Computed values

(10-10) rhombohedral Sc2GeS surface in R-3m, #166, 4.3 Å thin film
functional: DFT (PBEsol)
calculated bandgap: 0.00 eV

wurtzite ZnO in P63mc, #186, Zn-site Se, substitution level 1/18
functional: BEEF-vdW
remark: doubtful
calculated largest E_g near the Fermi energy: 0.821 eV
measured: undoped ZnO (P63mc): band gap 3.4 eV (298 K)

monoclinic La2MoO6 in P21/c, #14, Mo-site Nb, substitution level 1/4
functional: WC
remark: doubtful: it includes the strain energy of another functional's geometry
ΔE_sub: -0.31 eV

rhombohedral Mn3Cr5Fe3Si5 in R3m, #160
functional: DFT-LDA
remark: doubtful: it includes the strain energy of another functional's geometry
formation energy referenced to the Pm-3m phases of Mn3Fe8Si5 and Mn3Cr8Si5: -23.31 meV atom⁻¹

AgCu2PS4 in Pmn21
functional: HSE06 hybrid DFT
a: 7.696 angstrom
b-axis length: 6.323 angstrom
c lattice constant: 6.213 angstrom
measured: a = 7.632, b = 6.292, c = 6.176 Å (single crystal, 293 K, single-crystal X-ray diffraction, on the paper's own axes)

orthorhombic Y3Pt2Si3 in Cmcm, #63
functional: r2SCAN meta-GGA
density of states within about 0.4 eV of the Fermi energy: 0.332 states/eV per atom

orthorhombic ordered Hf0.5Zr0.5AsS in Imm2, #44
functional: MACE-MPA-0 (machine-learned potential)
bulk modulus: 96 GPa

orthorhombic ZrMoN2 in Pnma, #62, N-site O (next to 3 Mo and 3 Zr), substitution level 1/16
functional: r2SCAN meta-GGA
ΔE_sub: -1.30 eV